Formula & Symmetry & System & Method & Remark & Result & measured \\
\hline
NaCaP & F-43m & - & PBEsol & without LO-TO splitting & highest zone-center phonon frequency 234 cm-1 & - \\
Sc$_{6}$NiRu$_{2}$Ir$_{3}$ & C2/m & under uniaxial strain of +3% in the [010] direction & r2SCAN & - & volume 16.5 Å³/atom & - \\
Mg$_{3}$La & Pm-3m & - & PBEsol & - & lowest optical phonon at the zone centre (negative if imaginary) 126.4 cm⁻¹ & - \\
V2S3Se & Pm & - & r²SCAN+rVV10 & - & lowest optical phonon at the zone centre (negative if imaginary) 98.29 cm⁻¹ & - \\
Hg5Se2Te3 & R3m & - & HSE12s+SOC & - & calculated band gap 0.00 eV & - \\
Sn$_{2}$PtS$_{3}$Se$_{3}$ & P3m1 & under uniaxial strain of +2.4% in the [0001] direction & rVV10 & - & lowest optical phonon at the zone centre (negative if imaginary) 19.59 cm⁻¹ & - \\
In$_{2}$GaN$_{2}$As & P3m1 & shear strain of +4.5% between the [1-100] and [11-20] directions & SCAN & - & density of states within about 0.2 eV of the Fermi level 0.075 states/eV per atom & - \\
anti-CdI2-type Ta$_{2}$C & - & ε$_{biax}$ = -0.8% in the (11-20) plane & r2SCAN & - & volume 13.7 Å³/atom & unstrained Ta2C (P-3m1): volume 13.77 Å³/atom (293 K, diffraction) \\